DFT results

Within DFT (r2SCAN), Bi15ScO24 (Pm) is found to have a net magnetic moment μ of 0.00 μB/atom.
The (10-11) surface plane of rhombohedral MoSe7F48 (R-3, No. 148) was studied in r²SCAN+rVV10, where its γ_surf equals 0.11 J/m2.
orthorhombic intermetallic ThNiCu (Pmma, No. 51) was studied in DFT (r2SCAN), where its E_form equals -0.30 eV atom⁻¹.
Within DFT-PBEsol, tetragonal intermetallic La11Au12GaBi16 (P-4, No. 81) is found to have a V/N of 26.8 Å3/atom.
Sc7Hf28PN35 (R3) (no spin) was studied in DFT (r2SCAN), where its crystal density equals 11.62 g/cm³, its cohesive energy per atom equals 7.18 eV atom⁻¹ and its electronic density of states at the Fermi level N(EF) equals 0.262 per eV per atom.
tetragonal AgInTe2 (silver indium telluride) (I-42d, No. 122) (spin-unpolarized) was studied in hybrid DFT (HSE06), where its computed direct band gap equals 0.99 eV and its crystal density equals 5.80 g/cm³. In experiments on AgInTe2 (I-42d), the smallest direct gap is 1.12 eV (300 K, absorption). In experiments on AgInTe2 (chalcopyrite, I-42d), the density is 6.08 g/cm³.
Within DFT (r2SCAN), tetragonal MgZnGe (magnesium zinc germanide) (P4/nmm, No. 129) is found to have a V/N of 17.9 Å3/atom.
Within DFT (r2SCAN), orthorhombic TiTaN (titanium tantalum nitride) (Pmn2_1, No. 31) is found to have a Wulff-averaged surface energy of 2.68 J/m2, a Wulff area fraction of the main facet family of 35.8 %, an ECS flatness of 1.01, a Wulff shape elongation of 1.13, a Wadell sphericity of the Wulff polyhedron of 0.94 and a formation energy E_f of 5 nm NPs of -0.995 eV atom⁻¹.
The (110) surface plane of tetragonal intermetallic MnCo5Al4 (P4/mmm, No. 123) was studied in RPBE, where its energy of nitrogen adsorption with the revised Perdew–Burke–Ernzerhof (RPBE) functional equals -1.16 eV.
Within RPBE, the (101) surface plane of orthorhombic NbPdB (niobium palladium boride) (Pnma, No. 62) (slab: large) is found to have an energy of oxygen adsorption with the revised Perdew–Burke–Ernzerhof (RPBE) functional of -1.59 eV.
Within DFT (r2SCAN), the (110) surface of Zn2SnO4 (P4322) is found to have a γ_surf of 1.21 J/m2.
orthorhombic Nb3Be2B2 (niobium beryllium boride) (Immm, No. 71) was studied in DFT-PBEsol, where its B0 equals 226 GPa.
triclinic Bi(N3)3 (bismuth triazide) (P-1, No. 2) was studied in DFT (r2SCAN), where its computed direct band gap equals 2.66 eV.
cubic CuHg7Cd24Se32 (copper mercury cadmium selenide) (P-43m, No. 215) was studied in r²SCAN+rVV10, where its crystal density equals 6.15 g/cm³, its energy relative to competing phases equals 19 meV/atom, its cohesive energy per atom equals 2.57 eV atom⁻¹ and its electronic density of states at the Fermi level N(EF) equals 0.24 per eV per atom.
Within r²SCAN+rVV10, tetragonal Ba2IrO4 (barium iridium oxide) (I4/mmm, No. 139) is found to have an E_form of -2.19 eV atom⁻¹.
Mn substituting for Se (MnSe) in orthorhombic TeSeO4 (Ima2, No. 46) was studied in the study of a defect (r²SCAN, against HSE06's band edges), where its energy of formation of the defect with the Fermi energy at the gap centre, in the growth limit that favours it equals 1.93 eV.
hexagonal intermetallic SrAu5 (P6/mmm, No. 191) was studied in DFT (r2SCAN), where its crystal density equals 13.92 g/cm³, its energy relative to competing phases equals -36 meV/atom, its cohesive energy per atom equals 3.64 eV atom⁻¹ and its electronic density of states at the Fermi level N(EF) equals 0.34 per eV per atom.
Within hybrid DFT (HSE06), tetragonal ZnAs2 (zinc diarsenide) (P4_32_12, No. 96) is found to have a V/N of 23.7 Å3/atom. Experimentally, ZnAs2 (P21/c) has a volume of 23.29 Å³/atom (diffraction).
hexagonal gadolinium oxide (P-3m1, No. 164) was studied in DFT (r2SCAN), where its B0 equals 145 GPa. Measurements on Gd2O3 (Ia-3) find a bulk modulus of 134 GPa (powder, equation of state).
Within DFT (r2SCAN), orthorhombic ScRh3Si2 (scandium rhodium silicide) (Imma, No. 74) is found to have a net magnetic moment μ of 0.00 μB/atom.
monoclinic LiYO2 (P21/c) was studied in hybrid DFT (HSE06), where its computed direct band gap equals 5.80 eV.
Within DFT (r2SCAN), CaMg8Zn15S24 (P1) is found to have a net magnetic moment μ of 0.00 μB/atom.
hexagonal Zr3Al3C5 (zirconium aluminum carbide) (P6_3/mmc, No. 194) was studied in DFT (r2SCAN), where its crystal density equals 5.14 g/cm³, its energy relative to competing phases equals -3 meV/atom, its cohesive energy per atom equals 6.68 eV atom⁻¹ and its electronic density of states at the Fermi level N(EF) equals 0.08 per eV per atom. When it is measured, the density is 5.02 g/cm³ (ceramic).
Within HSE06+D3, Pb18PdTiO22 (I4) is found to have a computed VBM–CBM gap of 2.22 eV.